DFT results

ThNF (R-3m) | an optimally tuned hybrid (PBE-based, with a spin-orbit correction) | calculated Eg,dir − Eg,fund (OT hybrid functional): 0.00 eV
bromine on the (111) silicon face of zinc-blende SiC with −2.3% applied strain | Our DFT code (LDA) | ΔE of the grafting reaction: 0.228 eV per site
KBa2Pt (P3m1) | r²SCAN+rVV10 | total magnetic moment per atom: 0.00 Bohr magnetons per atom
IrNbPt (Imm2) | r2SCAN | total magnetic moment per atom: 0.00 Bohr magnetons per atom
Ra2ZnBi2 (Ibam) | r²SCAN+rVV10 | calculated band-gap energy: 0.64 eV
Cu_(1−x)Zr_x (x = 0.1%) with 130 nm crystallites and Σ5(310) grain boundaries | Our DFT code (PBE) with saddles | intragranular solute content Xg: 0.012 at% | ΔE_seg: -1.63 eV | log10 of the time-to-failure (TTF) in h: 6.38
Y2AcPd (Pnma) | r2SCAN | formation energy from the elements: -0.44 eV/atom
CH4/MgO(001) (Ca site) | VASP (PBE-D3) | E_binding: 0.153 eV
Zn-doped GaAs (10^17 cm⁻³) grown at 700 °C with an anion share of 0.4 | Our DFT code (r²SCAN) (remark: an upper limit) | base-10 logarithm of the compensating charge per cubic centimeter: 12
AgBaTe3Y (Cmcm) | r²SCAN+rVV10 | D_calc: 6.19 g cm⁻³ | signed distance to the hull of all other phases (positive above): -32 meV per atom | E_coh per atom: 4.37 eV/atom
B2KNbO6 (Cc) | HSE06 | calculated direct band gap: 4.98 eV
SrPb(BO3)2 (R-3) | r²SCAN+rVV10, averaged at 300 K | mean hole effective mass mh*: 3.00 m_e
Br|Ge2Si4|H at +1% strain with 25×10¹² electrons per cm² | VASP (PBE, rigid bands) | Stark-effect gap shift ΔEg: 196 meV | capacitive effective thickness: 1.55 nm
Fe4La3Si4 (I4/mmm) | r2SCAN | D_calc: 5.94 g cm⁻³ | signed distance to the hull of all other phases (positive above): 66 meV per atom | E_coh per atom: 4.94 eV/atom | N(EF): 0.57 per eV per atom
Ba3NiPd (R3m) | r²SCAN+rVV10 | formation energy from the elements: -0.17 eV/atom
Rh3Au on Os(0001) at a strain of −1.5%, a temperature of 150 °C and a pressure of 10000 Pa | Our DFT code (PBE) | lowest swap energy with the first subsurface layer: 0.79 eV | O + H activation energy Ea: 1.15 eV | log10(time to clean [s]): -0.67
SnBr4 (P21/c) | r²SCAN+rVV10 | formation energy from the elements: -0.74 eV/atom; vs experiment: formation enthalpy = -377.4 kJ/mol (298 K)
Li5O6Tc (C2/m) | r²SCAN+rVV10 | total magnetic moment per atom: 0.00 Bohr magnetons per atom
BiO3Tl3 (Cm) | DD-r²SCANH with spin-orbit coupling | difference between the lowest direct and fundamental band gaps (E_dir − Eg) in DD-r2SCANH: 0.37 eV
BaAlSi (P-6m2) | r²SCAN+rVV10 | D_calc: 3.86 g cm⁻³ | signed distance to the hull of all other phases (positive above): -35 meV per atom | E_coh per atom: 4.08 eV/atom | N(EF): 0.46 per eV per atom
SiSn2Zr5 (Cmcm) | r2SCAN | formation energy from the elements: -0.71 eV/atom
2H-I2Pb | rev-vdW-DF2 | total magnetic moment per atom: 0.00 Bohr magnetons per atom
NiSi2 (Pnnm) | r2SCAN | V/N: 13.5 A^3/atom; vs experiment: NiSi2 (Fm-3m): volume = 13.17 Å³/atom (diffraction)
MgNa2O12Sb4 (R-3) | r2SCAN | total magnetic moment per atom: 0.00 Bohr magnetons per atom